| crystal | space group | case | method | remark | result | experimental value |
|---|---|---|---|---|---|---|
| AgLaSrSSe2 | Cmcm | - | PBEsol | - | total (electronic + ionic) dielectric constant 16.3 | - |
| NaLiGa2Te4 | I-4 | - | r2SCAN | - | hole effective mass (harmonic mean over directions) 0.435 mₑ | - |
| cinnabar-type HgSe | P3121 | - | PBEsol | - | volume 25.3 Å³ per atom | HgSe (F-43m): volume = 27.98 Å³/atom (diffraction) |
| GaIn2Te2Se | P-3m1 | ε_biax = +3% in the (11-20) plane, all other strains zero | r2SCAN | doubtful | D(E) averaged from about 0.2 eV below to about 0.2 eV above E_F 0.424 states/eV per atom | - |
| Al3MoTi4 | I4/mmm | - | PBEsol | - | resistivity ρ at 300 K 96.6 μΩ·cm | - |
| Pd2Ta3 | I4/mmm | under biaxial strain of +2% in the (001) plane | r2SCAN-L | - | D(E) averaged from about 0.2 eV below to about 0.2 eV above E_F 0.766 states/eV per atom; average of the two in-plane principal stresses (tension taken as positive) 5.206 GPa | - |
| Pd5TiSi4 | P4/mmm | - | PBEsol+SOC | - | D(E) averaged from about 0.2 eV below to about 0.2 eV above E_F 0.564 states/eV per atom; largest local spin magnetic moment μ_spin 0.638 μ_B; max. abs. orbital moment on a single atom 0.011 μ_B | - |
| VPt2S6 | C2/m | on the lattice of SnPt2S6 | rVV10 | - | lowest q = 0 optical phonon frequency ν_opt (minus sign if imaginary) -133.0 cm-1 | - |